{"formula": "In4O12Sn3", "sg": "P-1", "experiment": "In4O12Sn3 (R-3): optical gap 3.5 eV (rough estimate from transmission spectrum, degenerate n-type sputtered film, optical transmission); In4O12Sn3 (phase not stated): optical gap 3.5 eV (film, 1e+21 carriers per cm³, 298 K, rough value, sputtered at room temperature, degenerate n-type, optical transmission)", "xc": "HSE06", "calculated least direct gap [eV]": 2.80, "calculated band gap with spin-orbit coupling [eV]": 2.76}
{"formula": "AgGaTeS", "sg": "Cc", "xc": "HSE06", "calculated least direct gap [eV]": 1.58, "calculated band gap with spin-orbit coupling [eV]": 1.50, "density [g/cm³]": 5.39, "energy above competing phases [meV/atom]": 30}
{"formula": "AgGaMg2Se4", "sg": "Pmn21", "xc": "HSE06", "calculated least direct gap [eV]": 2.55, "calculated band gap with spin-orbit coupling [eV]": 2.46, "density [g/cm³]": 4.35, "energy above competing phases [meV/atom]": 3}
{"formula": "Ba3Ge2S7", "sg": "P21/c", "xc": "HSE06", "calculated least direct gap [eV]": 3.65, "calculated band gap with spin-orbit coupling [eV]": 3.50}
{"formula": "GaInN2", "sg": "Pmc21", "experiment": "In0.5Ga0.5N (alloy, wurtzite, P63mc): band gap 1.75 eV (film, 295 K, optical absorption)", "xc": "HSE06", "calculated least direct gap [eV]": 1.59, "calculated band gap with spin-orbit coupling [eV]": 1.59}
{"formula": "Cs2LiVO4", "sg": "Cmc21", "experiment": "band gap 3.7 eV (orthorhombic Cmc21, powder, UV-vis-NIR diffuse reflectance)", "xc": "HSE06", "calculated least direct gap [eV]": 5.70, "calculated band gap with spin-orbit coupling [eV]": 5.62}
{"formula": "MgMnTe2", "sg": "Pna21", "xc": "HSE06", "calculated least direct gap [eV]": 3.35}
{"formula": "Zn3BeO4", "sg": "I-42m", "xc": "HSE06", "calculated least direct gap [eV]": 3.42}
{"formula": "Al2Mg2S5", "sg": "P-3m1", "xc": "HSE06", "calculated least direct gap [eV]": 3.16}
{"formula": "Ba5O2Sb2", "sg": "C2/m", "xc": "HSE06", "calculated least direct gap [eV]": 0.45}
{"formula": "Cd4MgTe5", "sg": "I-4m2", "xc": "r2SCAN+rVV10", "calculated least direct gap [eV]": 1.47}
{"formula": "Ca2CdN2", "sg": "I4/mmm", "xc": "HSE06", "calculated least direct gap [eV]": 1.72, "calculated band gap with spin-orbit coupling [eV]": 0.86}
{"formula": "MgZrF6", "sg": "Fm-3m", "xc": "r2SCAN0", "calculated least direct gap [eV]": 10.57, "density [g/cm³]": 3.05, "energy above competing phases [meV/atom]": -3}
{"formula": "KP2S6Sb", "sg": "P21", "experiment": "optical gap 2.9 eV (give or take 0.1, at room temperature, by diffuse reflectance, on a powder), band gap 2.9 eV (powder, 295 K, UV-vis diffuse reflectance)", "xc": "HSE06", "calculated least direct gap [eV]": 3.11, "calculated band gap with spin-orbit coupling [eV]": 3.04}
{"formula": "MgGa2GeN4", "sg": "Pmn21", "xc": "HSE06", "calculated least direct gap [eV]": 3.68}
{"formula": "calcite-type indium orthoborate", "sg": "R-3c", "experiment": "band gap 5.4 eV (powder)", "xc": "HSE06", "calculated least direct gap [eV]": 5.21, "calculated band gap with spin-orbit coupling [eV]": 4.71, "density [g/cm³]": 5.50, "energy above competing phases [meV/atom]": -81}
{"formula": "O28Sc8Si7Sn", "sg": "P1", "case": "no spin", "xc": "r2SCAN0", "calculated least direct gap [eV]": 7.36, "density [g/cm³]": 3.65}
{"formula": "Mg4GeSi", "sg": "R-3m", "xc": "HSE06", "calculated least direct gap [eV]": 1.32}
{"formula": "S4SiSr2", "sg": "Pnma", "experiment": "S4SiSr2 (P21/m): optical gap 4.35 eV (roughly, the onset of absorption, at an unstated temperature, by diffuse reflectance, on a powder)", "xc": "HSE06", "calculated least direct gap [eV]": 4.15, "calculated band gap with spin-orbit coupling [eV]": 4.14}
{"formula": "Tl4PbTe3", "sg": "I4/mcm", "experiment": "band gap 0.19 eV (tetragonal, single crystal, ellipsometry / UV-vis diffuse reflectance)", "xc": "HSE06", "calculated least direct gap [eV]": 0.38, "calculated band gap with spin-orbit coupling [eV]": 0.08}
{"formula": "Ag2CdGeTe4", "sg": "I-4", "xc": "HSE06", "calculated least direct gap [eV]": 0.84, "calculated band gap with spin-orbit coupling [eV]": 0.60, "density [g/cm³]": 5.82, "energy above competing phases [meV/atom]": -9}
{"formula": "Pb2SeBr2", "sg": "P-3m1", "xc": "HSE06", "calculated least direct gap [eV]": 2.00}
{"formula": "CdSe4Zn3", "sg": "P-43m", "experiment": "CdSe4Zn3 (alloy, F-43m): band gap 2.46 eV (film, 15 K, photoluminescence)", "xc": "HSE06", "calculated least direct gap [eV]": 2.10}
{"formula": "Ba3Hf2O7", "sg": "I4/mmm", "xc": "HSE06", "calculated least direct gap [eV]": 5.28, "calculated band gap with spin-orbit coupling [eV]": 5.16, "density [g/cm³]": 7.72, "energy above competing phases [meV/atom]": -1}